Simulation summary

In3Ga2P3Sb2 (space group R3m) by r2SCAN -> a-axis length 4.225 Å, lattice parameter c 52.44 Å, ρ 5.041 g/cc, average nearest-neighbour interatomic distance 2.531 Å, minimum first-shell distance around P 2.369 Å, first-shell P bond distance (max.) 2.574 Å
YScInN3 (space group I4mm) by r2SCAN -> a-axis length 3.333 Å, lattice parameter c 14.06 Å, ρ 6.178 g/cc, average nearest-neighbour interatomic distance 2.275 Å, minimum first-shell distance around Sc 2.253 Å, first-shell Sc bond distance (max.) 2.357 Å
FeMn₂Sn₃ (space group Cmmm) by PBEsol -> a-axis length 5.289 Å, length of lattice vector b 9.070 Å, lattice parameter c 4.395 Å, ρ 8.221 g/cc, average nearest-neighbour interatomic distance 2.639 Å
Al₂Ca₃Te₆ (space group R3), -3% biaxial strain parallel to (0001) by PBEsol -> a-axis length 8.330 Å, lattice parameter c 19.24 Å, ρ 4.049 g/cc, average nearest-neighbour interatomic distance 2.716 Å, minimum first-shell distance around Al 2.571 Å, first-shell Al bond distance (max.) 2.675 Å
NaMgSb (space group P4/nmm) by r2SCAN -> a-axis length 4.640 Å, lattice parameter c 7.630 Å, ρ 3.417 g/cc, average nearest-neighbour interatomic distance 2.988 Å, mean bond length at the Sb site for 9-fold coordination 3.163 Å [measured: a = 4.653 Å]
Li₃As (lithium arsenide) (space group Fm3̄m) by PBEsol -> a-axis length 6.079 Å, ρ 2.831 g/cc, average nearest-neighbour interatomic distance 2.632 Å, mean bond length at the As site for 8-fold coordination 2.632 Å [measured: a = 6.214 Å (powder X-ray diffraction); Li3As (Na3As type, P63/mmc): density = 2.42 g/cm³]
CaF₆Re (space group R3̄) by PBEsol -> a-axis length 5.878 Å, lattice parameter c 14.52 Å, ρ 3.903 g/cc, average nearest-neighbour interatomic distance 1.989 Å, minimum first-shell distance around Re 1.953 Å, first-shell Re bond distance (max.) 1.953 Å
Mg2PbSnS4 (space group P2/m) by r2SCAN -> a-axis length 6.767 Å, length of lattice vector b 3.908 Å, lattice parameter c 6.940 Å, ρ 4.809 g/cc, average nearest-neighbour interatomic distance 2.722 Å, conventional-cell β 109.0 °
Al₄SiSr₂Zn₃ (space group P4̄m2) by r2SCAN -> a-axis length 4.307 Å, lattice parameter c 11.02 Å, ρ 4.123 g/cc, average nearest-neighbour interatomic distance 2.729 Å
CdHgS2 (space group C2), -1.2% biaxial strain in the (010) plane by r2SCAN -> a-axis length 20.08 Å, length of lattice vector b 4.121 Å, lattice parameter c 6.956 Å, ρ 6.958 g/cc, average nearest-neighbour interatomic distance 2.440 Å, first-shell S bond distance (max.) 2.767 Å
S₃SeSn₂ (space group Pmn2₁) by r2SCAN+D3(BJ) -> a-axis length 3.701 Å, length of lattice vector b 6.404 Å, lattice parameter c 12.12 Å, ρ 4.771 g/cc, average nearest-neighbour interatomic distance 2.592 Å, mean bond length at the Se site for 3-fold coordination 2.677 Å
A15 V3Sn (space group Pm-3n) by r2SCAN -> a-axis length 4.935 Å, ρ 7.504 g/cc, average nearest-neighbour interatomic distance 2.540 Å, mean bond length at the Sn site for 12-fold coordination 2.759 Å [measured: a = 4.96 Å (beta-W type, polycrystal, X-ray diffraction)]
AgCdInS₃ (space group Cm) by r2SCAN -> a-axis length 13.70 Å, length of lattice vector b 4.097 Å, lattice parameter c 5.901 Å, ρ 4.790 g/cc, average nearest-neighbour interatomic distance 2.484 Å, conventional-cell β 115.4 °
LaScGa2 (space group P4/mmm), -1% uniaxial strain along [001] by r2SCAN -> a-axis length 3.562 Å, lattice parameter c 7.052 Å, ρ 6.000 g/cc, average nearest-neighbour interatomic distance 2.983 Å, minimum first-shell distance around La 3.270 Å, first-shell La bond distance (max.) 3.562 Å
Cu₄MgSc (space group F4̄3m) by r2SCAN -> a-axis length 7.002 Å, ρ 6.259 g/cc, average nearest-neighbour interatomic distance 2.611 Å, mean bond length at the Cu site for 6-fold coordination 2.476 Å
Rb3NbSeTe3 (space group R3m), +1.2% biaxial strain in the (0001) plane by r2SCAN -> a-axis length 12.77 Å, lattice parameter c 7.276 Å, ρ 3.934 g/cc, average nearest-neighbour interatomic distance 2.862 Å, minimum first-shell distance around Se 2.370 Å, first-shell Se bond distance (max.) 2.370 Å